Simulation summary

PBEsol predicts that cubic CaTe3 [Im-3m] has a calculated band gap Eg of 0.00 eV.
r2SCAN predicts that Ni2InSb [Pmma] has a calculated band gap Eg of 0.00 eV.
rev-vdW-DF2 gives trigonal Li5H3 [P-3m1] a calculated band gap Eg of 0.00 eV.
HSE06 predicts that triclinic SbS3F5 [P1] has a calculated band gap Eg of 0.89 eV.
HSE06 predicts that Suzuki-type Li6MgBr8 [Fm-3m] has a calculated band gap Eg of 5.96 eV.
HSE06 gives AgGeF5 [I-4] a calculated band gap Eg of 4.21 eV.
r2SCAN predicts that tetragonal Sc2MgFe [P4/mmm] has a calculated band gap Eg of 0.00 eV.
HSE06 gives orthorhombic SrCaZnBiAs [Cmc21] a calculated band gap Eg of 0.54 eV.
r2SCAN gives Mg2CuCd2P3 [Imm2] a calculated band gap Eg of 0.59 eV.
r2SCAN+rVV10 predicts that Ca2Mn4As3P [P4mm] has a calculated band gap Eg of 0.20 eV.
DD-r2SCANH with spin-orbit coupling gives rhombohedral Li4Pb2Si3O12 [R-3c] a calculated band gap Eg of 4.72 eV.
DD-r2SCANH with spin-orbit coupling gives triclinic RbAsSe2 [P-1] a calculated band gap Eg of 2.55 eV.
HSE06 predicts that hexagonal CsLaO2 [P63/mmc] has a calculated band gap Eg of 4.26 eV.
r2SCAN+rVV10 predicts that trigonal Ca2NbON2 [P-3m1] has a calculated band gap Eg of 0.00 eV.
As measured, Li2O2 (P63/mmc) has an optical gap of 3.0 eV (powder, 295 K, UV/Vis diffuse reflectance). HSE06 gives hexagonal dilithium peroxide [P63/mmc] a calculated band gap Eg of 4.44 eV.
vdW-DF3-opt2 predicts that orthorhombic GaSCl [Pmn21] has a calculated band gap Eg of 2.83 eV.
Measurements on BaAg2GeS4 (I-42m) find a band gap of 2.12 eV (tetragonal). HSE06 gives tetragonal BaAg2GeS4 [I-42m] a calculated band gap Eg of 1.67 eV.
r2SCAN+rVV10 gives orthorhombic PdSnS [Pca21] a calculated band gap Eg of 0.21 eV.
Experiment gives As2Te3 (amorphous) an optical gap of 0.83 eV (300 K, liquid quenched). HSE06 gives β-arsenic(III) telluride a calculated band gap Eg of 0.41 eV.
As measured, RuTe2 (Pa-3) has a band gap of 0.39 eV (single crystal, optical absorption). HSE06 predicts that marcasite-type ruthenium ditelluride has a calculated band gap Eg of 1.08 eV.
HSE06 predicts that rhombohedral MgInBr3 [R-3] has a calculated band gap Eg of 3.43 eV.
HSE06 predicts that orthorhombic K2NiP2 [Cmcm] has a calculated band gap Eg of 0.00 eV.
r2SCAN gives tetragonal SrCu2As4 [I4/mmm] a calculated band gap Eg of 0.00 eV.
HSE06 gives AlAsO4 [I-4] a calculated band gap Eg of 6.64 eV.
HSE06 gives tetragonal BaPb2S3 [I4/mmm] a calculated band gap Eg of 1.75 eV.
r2SCAN+rVV10 predicts that orthorhombic K2InSb2 [Cmcm] has a calculated band gap Eg of 0.77 eV.
HSE06 predicts that rhombohedral CaCdSn2O6 [R3] has a calculated band gap Eg of 3.18 eV.
HSE06 gives RbAc2CuSeS3 [Cmcm] a calculated band gap Eg of 2.40 eV.
r2SCAN predicts that trigonal CdTlAs [P3m1] has a calculated band gap Eg of 0.00 eV.
HSE06 predicts that Rb2TeI2Cl4 [P-1] has a calculated band gap Eg of 2.48 eV.
As measured, TiSnO3 (R-3) has a band gap of 1.82 eV (powder, diffuse reflectance). HSE06 gives ilmenite TiSnO3 a calculated band gap Eg of 2.18 eV.
HSE06 gives CsNa2Au3P2 [R-3m] a calculated band gap Eg of 0.83 eV.